As measured, Ge (Fd-3m) has a transverse speed of sound of 3.1 km/s (293 K). As measured, Ge (diamond, Fd-3m) has a Debye temperature of 370 K. When tetragonal germanium (No. 96) is calculated with PBE, the transverse speed of sound in a polycrystal is 2.759 km/s and the elastic Debye temperature is 324.8 K.

We ran GFN1-xTB (tight binding) on tetragonal ordered Sn$_{0.1}$Si$_{0.4}$Ge$_{0.5}$ (No. 82) and found that its transverse speed of sound in a polycrystal is 2.966 km/s and its elastic Debye temperature is 342.5 K.

As measured, InN (P63mc) has a Debye temperature of 660 K (298 K). When cubic indium nitride (No. 216) is calculated with GFN1-xTB (tight binding), the transverse speed of sound in a polycrystal is 2.229 km/s and the elastic Debye temperature is 287.0 K.

Experiment gives HfN (Fm-3m) a Debye temperature of 421 K (B1, calorimetric, computed per mole of metal atoms only, low-temperature specific heat). When B1 hafnium nitride is calculated with PBEsol, the transverse speed of sound in a polycrystal is 3.468 km/s and the elastic Debye temperature is 509.4 K.

When cubic NiPd (No. 227) is calculated with EAM (force field), the transverse speed of sound in a polycrystal is 2.170 km/s and the elastic Debye temperature is 307.6 K.

When orthorhombic NbAg$_3$Se$_4$ (No. 44) is calculated with PET-OMAD-S (machine-learned potential), the transverse speed of sound in a polycrystal is 1.216 km/s and the elastic Debye temperature is 137.4 K.

When triclinic Cd$_4$S$_2$TeSe (No. 1) is calculated with SevenNet-0 (machine-learned potential), the transverse speed of sound in a polycrystal is 1.516 km/s and the elastic Debye temperature is 164.8 K.

Experimentally, Ag (Fm-3m) has a transverse speed of sound of 1.61 km/s (polycrystal, 295 K) and a Debye temperature of 220 K (approximate, rounded value). When 4H-Ag (P63/mmc) (started as P63/mmc) is calculated with PBEsol, the transverse speed of sound in a polycrystal is 1.808 km/s and the elastic Debye temperature is 237.6 K.